Simulation summary

PW91 predicts that InGaAlAs3 (space group Imm2) has a formation energy per atom of -0.36 eV per atom. DFT (PBE) gives K5AgS3 (space group P-62m) (+0.5% biaxial strain in the (0001) plane) a computed E_g^dir of 1.199 eV. r2SCAN meta-GGA predicts that RbPbI2Br (space group Pmmm) (1.5 GPa) has a computed E_g^dir of 2.578 eV. DFT-LDA gives MoAsF (space group P-6m2) a magnetization M of 0.11 μB/atom. DFT (PBE) gives SrCaPbTiO6 (space group I-4) (-1.5% equibiaxial strain in (001)) (remark: doubtful: it includes the strain energy of another functional's geometry) an energy relative to the unstrained structure of 13.89 meV per atom. LDA+SOC predicts that AgZn (space group P4/mmm) (+1.5% shear, axes [110] and [001]) has an electronic density of states near the Fermi level (within about 0.2 eV) of 0.241 states/eV per atom and a mean carrier speed at the Fermi energy of 14.33 10⁵ m/s. MACE-MPA-0+D3(BJ) (machine-learned potential) predicts that TiSiO4 (space group P63mc) (+1% biaxial strain in the (0001) plane, other dimensions held) has an energy relative to the unstrained structure of 3.083 meV per atom and an average in-plane stress (σ_xx + σ_yy)/2 (tensile > 0) of 2.340 GPa. DFT (PBE) predicts that In3Al2P3As2 (space group Cm) (remark: doubtful) has a hole effective mass (harmonic mean over directions) of 0.187 m₀. DFT (PBE) gives TaGeSi (space group I4mm) a volume per atom of 15.6 Å³/atom. r2SCAN+rVV10 gives TePF (space group P-6m2) an electronic density of states near the Fermi level (within about 0.2 eV) of 0.386 states/eV per atom. r2SCAN+rVV10 predicts that an atomically thin sheet of CaPb3I8 (in-plane ε_xx = ε_yy = +1.5%) has a computed E_g^dir of 3.508 eV. WC gives Sr2ScNbO6 (space group Amm2) (-3% equibiaxial strain in (010)) (remark: doubtful) a hole effective mass (harmonic mean over directions) of 0.777 m₀. r2SCAN meta-GGA gives IrSi2 (space group Fm-3m) (-1.2% uniaxial strain along [001]) a D_calc of 9.009 g/cc, an average nearest-neighbor distance of 2.459 Å, a minimum distance from Si to its nearest neighbors of 2.459 Å, a distance from Si to its farthest first-shell neighbor of 2.459 Å and a strain averaged over the two transverse directions of 0.585 %. r2SCAN+rVV10 gives ZrVF6 (space group I4/mmm) a volume per atom of 16.7 Å³/atom. When ZrVF6 (Fm-3m) is measured, the volume is 16.74 Å³/atom (diffraction). PET-OMat-S (machine-learned potential) predicts that CdHgSSe (space group P3m1) has a G_Hill of 15.58 GPa, an aggregate Young's modulus Y (VRH) of 42.05 GPa, a c11 of 67.71 GPa, a c12 of 38.49 GPa, a c13 of 31.67 GPa and a c33 of 78.91 GPa. MACE-MPA-0 (machine-learned potential) predicts that Sc3Al2N5 (space group I4/mmm) has a K_0 of 203 GPa. PET-OMat-S (machine-learned potential) gives TiMoCo4 (space group F-43m) a K_0 of 196 GPa. PW91 gives nickel monosilicide (space group P6_3/mmc) an electronic density of states near the Fermi level (within about 0.2 eV) of 0.420 states/eV per atom and a mean carrier speed at the Fermi energy of 7.240 10⁵ m/s. DFT (PBE) predicts that cubic double perovskite MgSr2TeO6 has a volume per atom of 12.9 Å³/atom. GW (G0W0 from PBE) gives MoSeTe (space group R3m) (+2% equibiaxial strain in (0001)) a computed E_g^dir of 1.540 eV. DFT (PBEsol) gives hafnium titanate (space group P6_3) a G_Hill of 15.56 GPa, an aggregate Young's modulus Y (VRH) of 44.05 GPa, a c11 of 109.2 GPa, a c12 of 77.94 GPa and a c13 of 74.75 GPa. r2SCAN+rVV10 predicts that NbWS4 (space group P-6m2) has an electronic density of states near the Fermi level (within about 0.2 eV) of 0.423 states/eV per atom. r2SCAN meta-GGA predicts that an atomically thin sheet of silicon (remark: without LO-TO splitting) has a highest optical phonon frequency at Γ of 602 cm⁻¹. PBE+D3(BJ) gives VReS4 (space group P-6m2) a formation energy per atom of -0.71 eV per atom.